At the r2SCAN level, Tb4RuGa12 (space group Im-3m) shows a mean atomic volume of 18.5 Å3/atom.
At the r2SCAN level, trigonal Ga$_3$Ti$_9$N$_6$H (space group P-31m, No. 162) (NSP calculation) shows a mean atomic volume of 11.2 Å3/atom.
At the r2SCAN level, orthorhombic Zr$_2$Ni$_3$Ge$_4$ (space group Cmce, No. 64) shows a mean atomic volume of 14.7 Å3/atom.
According to r2SCAN+rVV10, XeNO3F (space group P21/c) has a mean atomic volume of 15.8 Å3/atom.
According to r2SCAN, tetragonal NdCr$_2$Si$_2$C (space group P4/mmm, No. 123) has a mean atomic volume of 14.5 Å3/atom.
According to r2SCAN, tetragonal GaTi$_8$N$_4$ (space group I4/m, No. 87) has a mean atomic volume of 12.5 Å3/atom.
As measured, SrSe (Fm-3m) has a volume of 30.23 Å³/atom (diffraction). According to r2SCAN+rVV10, rock-salt SrSe (space group Fm-3m) has a mean atomic volume of 30.4 Å3/atom.
As measured, TiRu (Pm-3m) has a volume of 14.47 Å³/atom (diffraction). According to r2SCAN, CsCl-type TiRu has a mean atomic volume of 14.4 Å3/atom.
At the r2SCAN level, orthorhombic SrZr$_2$N$_3$ (space group Pnma, No. 62) shows a mean atomic volume of 13.8 Å3/atom.
In the lab, TlPO4 (Cmcm) shows a volume of 12.73 Å³/atom (diffraction). At the r2SCAN level, orthorhombic TlPO$_4$ (space group Cmcm, No. 63) shows a mean atomic volume of 13.1 Å3/atom.
At the r2SCAN level, Sc3MgAu4 (space group R-3m) shows a mean atomic volume of 18.9 Å3/atom.
According to r2SCAN, tetragonal K$_3$VSe$_4$ (space group I-42m, No. 121) has a mean atomic volume of 39.8 Å3/atom.
At the OFR2 level, monoclinic Hf$_7$As$_4$ (space group C2/m, No. 12) shows a mean atomic volume of 18.8 Å3/atom.
According to r2SCAN, trigonal Sc$_9$Mg$_3$O$_2$ (space group P-3m1, No. 164) has a mean atomic volume of 19.8 Å3/atom.
According to r2SCAN, orthorhombic CoSc$_3$O$_7$ (space group Amm2, No. 38) has a mean atomic volume of 10.5 Å3/atom.
Experiment gives Yb2MgS4 (Fd-3m) a volume of 23.49 Å³/atom (diffraction). At the r2SCAN+rVV10 level, Yb2MgS4 (space group Fd-3m) shows a mean atomic volume of 23.6 Å3/atom.
According to r2SCAN+rVV10, orthorhombic ordered Mg$_{0.8}$Zn$_{0.2}$Se (space group Cmc2$_1$, No. 36) has a mean atomic volume of 25.3 Å3/atom.
According to HSE06+D3, Ba2SiTe4 (space group P21/m) has a mean atomic volume of 34.9 Å3/atom.
According to r2SCAN, orthorhombic NiAu$_3$O$_6$ (space group Cmmm, No. 65) has a mean atomic volume of 12.9 Å3/atom.
At the r2SCAN+rVV10 level, orthorhombic Sr$_3$NiZn$_2$ (space group Pnma, No. 62) shows a mean atomic volume of 28.9 Å3/atom.
At the r2SCAN level, Sm2Pt9Al3 (space group C2/c) shows a mean atomic volume of 16.9 Å3/atom.
At the r2SCAN+rVV10 level, Sr2BiFeS5 (space group Pnma) shows a mean atomic volume of 24.1 Å3/atom.
At the r2SCAN level, rhombohedral Sm$_2$FeIr$_3$ (space group R-3m, No. 166) shows a mean atomic volume of 18.0 Å3/atom.
At the r2SCAN level, monoclinic Ti$_5$TaC$_5$ (space group Cm, No. 8) shows a mean atomic volume of 11.3 Å3/atom.